Calculated properties

At the GGA-PBE level, Co3PdAg5Sn3 in P3m1 shows a calculated E_gap of 0.00 eV.
According to PBE0@PBE, ordered GeTe0.5Se0.5 in Pmc21 has a calculated E_gap of 1.37 eV.
Experimentally, WS2 (R3m) has an optical gap of 2.07 eV (3R). At the HSE06 level, rhombohedral WS2 shows a calculated E_gap of 1.47 eV.
In the lab, bulk Hf2Ga (C16 (Al2Cu type), I4/mcm) shows a band gap of 0 eV (a metal, no gap). At the GGA-PBE level, the (101) surface of Hf2Ga in I4/mcm (4.2 Å film) shows a calculated E_gap of 0.00 eV.
According to PBE0@PBE, the (001) surface of BaGeO3 in P212121 (6.4 Å film) (remark: doubtful: the k-mesh, or the interpolation on it, may be too coarse) has a calculated E_gap of 5.91 eV.
When bulk MgO (Fm-3m) is measured, the band gap is 7.8 eV. According to HSEsol, the (001) surface of MgO in Pm-3n (9.4 Å film) has a calculated E_gap of 1.77 eV.
According to HSE06, ordered Sc0.5In0.5N in R-3m has a calculated E_gap of 2.16 eV.
At the HSE06@PBE level, a (010)-oriented surface of Ga3As2Sb in Imm2 (18.5 Å slab) shows a calculated E_gap of 1.09 eV.
According to PBE0@PBE, a sheet of ordered Hf0.75Zr0.25Se0.25S1.75 has a calculated E_gap of 2.70 eV.
According to GGA-PBEsol, YScTa2O8 in P1 has a calculated E_gap of 3.27 eV.
At the GGA-PBE level, a (11-20)-oriented surface of GeSi5 in P3m1 (7.8 Å layer with hydrogen surface passivation) shows a calculated E_gap of 1.24 eV.
According to LDA, Al6As4SbP in Cm has a calculated E_gap of 1.25 eV.
At the PBE+D3(BJ) level, ordered Sb2S1.5Te1.5 in Cm shows a calculated E_gap of 0.27 eV.
At the GGA-PBEsol level, a (11-20)-oriented surface of K4ZnAs2 in R-3m (14.2 Å slab) shows a calculated E_gap of 0.41 eV.
At the r2SCAN+D3(BJ) level, In2Ga2SSe3 in Cm shows a calculated E_gap of 1.09 eV.
At the r²SCAN level, BaCaRe2H18 in P-3m1 shows a calculated E_gap of 3.94 eV.
At the PBE+D4 level, GaTeCl in Pnnm shows a calculated E_gap of 2.11 eV.
According to GW (G₀W₀@PBE), Sr2OsH6 in Fm-3m has a calculated E_gap of 3.87 eV.
At the PBE+D4 level, Au2O3 in Fdd2 shows a calculated E_gap of 0.94 eV.
At the HSE06 level, InAl2As3 in P3m1 shows a calculated E_gap of 1.68 eV.
According to PBEsol0, ordered Cd0.25Hg0.75Te in P-43m has a calculated E_gap of 1.04 eV.
At the GW (G₀W₀@PBE) level, NaBaSrO6Cl in F-43m shows a calculated E_gap of 3.29 eV.
Experiment gives bulk Sb2Se3 (orthorhombic, Pnma) a band gap of 1.2 eV. At the HSE06@PBE level, a sheet of Sb2Se3 in Pnma (1 ML) shows a calculated E_gap of 1.33 eV.
In experiments on bulk AlN (hexagonal), the band gap is 6.2 eV (300 K, direct). At the PBE0@PBE level, a (110)-oriented surface of B1 AlN (17.2 Å slab) shows a calculated E_gap of 3.19 eV.